Computed values

| crystal | space group | system | measured | functional | result |
|---|---|---|---|---|---|
| Janus SnSSe | P3m1 | - | SnSSe (alloy, P-3m1): band gap 1.59 eV (nanostructure, diffuse reflectance) | GW (G0W0@PBE) | calculated band gap 1.29 eV |
| VReS4 | - | 2D slab | - | r2SCAN | mean distance to the nearest neighbour 2.346 Å; height between the outermost atoms 3.036 Å; lattice constant a 3.123 Å; lattice constant b 5.430 Å; mean distance from the V site to its 6 nearest neighbours 2.344 Å |
| tetragonal SRO | I4/mcm | +1% biaxial strain in the (110) plane | unstrained SrRuO3 (Pnma): volume 12.08 Å³/atom (diffraction) | MACE-MPA-0 (machine-learned potential) | volume 12.7 Å³/atom |
| Zr2SnPtSe8 | - | 2D slab | - | PBE | calculated band gap 0.43 eV |